DFT results

| Crystal | Space group | System | Method | Remark | Volume per atom [Å3/atom] | measured |
|---|---|---|---|---|---|---|
| In4AlP5 | R3m | - | GFN1-xTB (tight binding) | - | 25.4 | - |
| Ag2CaGe2 | I4/mmm, #139 | -1% uniaxial strain along [110] | PET-MAD-S 1.6 (machine-learned potential) | - | 20.3 | unstrained Ag2CaGe2 (I4/mmm): volume 20.49 Å³/atom (diffraction) |
| RhCoTa | C2/m, #12 | -1% biaxial strain in the (001) plane | hybrid DFT (HSE06) | - | 13.5 | - |
| strontium oxide | P63/mmc, #194 | started as wurtzite | DFT-LDA | - | 19.4 | SrO (Fm-3m): volume 14.99 Å³/atom (diffraction) |
| AgCuSrGeS3Se | P1, #1 | - | hybrid DFT (HSE06) | doubtful: this method may have relaxed the cell to another structure than the given one | 22.5 | - |
| Zn2AuSrGe | I4mm, #107 | - | vdW-DF-C09 | - | 20.1 | - |
| Nb4W | I4/m | +1.5% biaxial strain in the (001) plane | MACE-MPA-0 (machine-learned potential) | - | 17.9 | - |
| GaCuPtLa | R3m, #160 | - | MACE-MPA-0 (machine-learned potential) | - | 20.7 | - |